First-principles data

CsLu7S11 (cesium lutetium sulfide) [Cmce, No. 64]
functional: DFT-r2SCAN
volume: 25 Å3/atom
experimental value: volume 25.13 Å³/atom (293 K, diffraction)

AuBe5-type ZrNi5
functional: DFT-HSE06
volume: 12 Å3/atom

rock-salt rubidium fluoride
functional: PBE0
volume: 23 Å3/atom
experimental value: volume 22.43 Å³/atom (diffraction)

cesium tin triiodide [Pnma, No. 62]
functional: DFT-PBE
remark: it relaxed far from the starting structure
volume: 49 Å3/atom
experimental value: volume 43.59 Å³/atom (300 K, diffraction)

lithium nitrate [R-3c, No. 167]
functional: vdW-DF2
volume: 10 Å3/atom

Ti5Ge3 (titanium germanide) [P63/mcm, No. 193]
functional: rVV10
volume: 16 Å3/atom
experimental value: volume 16.06 Å³/atom (diffraction)

Cs2Hg6S7 (cesium mercury sulfide) [P42nm, No. 102]
functional: PBE0
volume: 28 Å3/atom
experimental value: volume 27.62 Å³/atom (215 K, diffraction)

alpha-sodium metathioantimonite
functional: PBE0
volume: 25 Å3/atom
experimental value: NaSbS2 (P-1): volume 23.95 Å³/atom (diffraction)